Task: estimate the DFT-r2SCAN result for 2H-silicon.
Answer: calculated smallest direct gap 1.355 eV
Experiment gives Si (diamond, Fd-3m) a smallest direct gap of 3.4 eV (approximate).

Task: estimate the DFT-PBEsol result for ordered Sc$_{0.5}$In$_{0.5}$N in R-3m (under +5.4% shear between [0001] and [1-100]) (remark: doubtful).
Answer: hole mass (harmonic mean over directions) 0.401 m_e

Task: estimate the DFT-PBEsol result for ordered In$_{0.5}$Al$_{0.5}$P in P-4m2.
Answer: lowest optical phonon at the zone centre (negative if imaginary) 96.48 cm⁻¹, mean lattice thermal conductivity at 300 K 34.61 W/(m K), lattice thermal conductivity across the c axis at 300 K 38.13 W/(m K), lattice thermal conductivity along the c axis at 300 K 27.59 W/(m K) and mean lattice thermal conductivity at 300 K with a single isotope of each element 34.70 W/(m K)

Q: What does PBE+D3(BJ) give for calcium fluoride in Fm-3m (under 4 GPa)?
A: The hole mass (harmonic mean over directions) is 1.891 m_e.

Task: estimate the PBEsol on HSE06 bands + spin-orbit coupling result for Al$_2$BInN$_4$ in P-42m (uniaxial [001] strain of -1%).
Answer: electron mobility at 300 K (mean over directions) 732.2 cm²/(V s), electron mobility at 300 K (along the stress) 528.3 cm²/(V s), electron mobility at 300 K (across the stress, on average) 834.1 cm²/(V s), hole mobility at 300 K (mean over directions) 203.1 cm²/(V s), hole mobility at 300 K (along the stress) 357.7 cm²/(V s) and hole mobility at 300 K (across the stress, on average) 125.8 cm²/(V s)

Q: What does DFT-r2SCAN give for vanadium diboride in R-3m?
A: The density of states within about 0.2 eV of the Fermi level is 0.190 states/eV per atom, the Drude plasma energy (in the basal plane) is 1.868 eV, the resistivity times mean free path, ρλ (mean over directions) is 45.88 10⁻¹⁶ Ω m² and the resistivity times mean free path, ρλ (in the basal plane) is 45.64 10⁻¹⁶ Ω m².

Q: What does GW (G0W0 from PBE) give for rock-salt strontium sulfide in Fm-3m (under 3 GPa)?
A: The calculated band gap is 3.92 eV.
Experiment gives SrS (Fm-3m) at ambient pressure a band gap of 4.1 eV (298 K).

Task: estimate the DFT-PBEsol result for 3R-silver indium oxide ((0001) in-plane biaxial strain of +1.2%).
Answer: lattice constant a 3.325 Å, lattice constant c 18.69 Å, density 7.091 g/cm³, mean distance to the nearest neighbour 2.091 Å, shortest distance from Ag to its first shell of neighbours 2.058 Å and longest distance from Ag to its first shell of neighbours 2.058 Å
In the lab, unstrained AgInO2 (R-3m) shows a = 3.277, c = 18.878 Å (diffraction).